Computed values

ordered CdSe0.6Te0.4 (R3m), -0.75% uniaxial strain along [0001] / HSE06 / calculated direct gap Eg,dir 1.016 eV / ΔE vs. the undeformed cell 0.315 meV per atom / uniaxial tensile stress (negative in compression) -0.431 GPa; vs experiment: CdSe0.6Te0.4 (hexagonal, P63mc): band gap = 1.55 eV (film, optical absorption)
In3GaAlSb5 (R3m), +3% shear strain between [0001] and [1-100] / HSE06 / calculated direct gap Eg,dir 0.304 eV / ΔE vs. the undeformed cell 2.163 meV per atom / shear stress 0.706 GPa
monoclinic hafnia, -3.6% uniaxial strain along [100], other dimensions held / PBE0 / calculated direct gap Eg,dir 6.610 eV; vs experiment: unstrained HfO2 (monoclinic, P21/c): smallest direct gap = 5.61 eV (powder, 300 K, diffuse reflectance)
InGa2Al2Sb5 (I-4m2) / PBEsol0 / calculated direct gap Eg,dir 1.655 eV / G_Hill 32.58 GPa / Hill-averaged Young's modulus 82.21 GPa / elastic constant C11 106.7 GPa / elastic constant C12 23.41 GPa / elastic constant C13 42.21 GPa
lanthanum diselenide (Immm), +2.25% biaxial strain in the (010) plane / r2SCAN0+SOC / calculated direct gap Eg,dir 2.951 eV / ΔE vs. the undeformed cell 7.936 meV per atom / mean biaxial stress (tension positive) 1.843 GPa
aluminium titanate (Cmcm), on the lattice of Sc2TiO5 / HSE06 / calculated direct gap Eg,dir 4.468 eV
zinc metavanadate (Amm2) / r2SCAN / calculated direct gap Eg,dir 1.964 eV; vs experiment: ZnV2O6 (C2/m): smallest direct gap = 2.6 eV (powder, diffuse reflectance)
cubic magnesium hexafluorozirconate / HISS / calculated direct gap Eg,dir 10.34 eV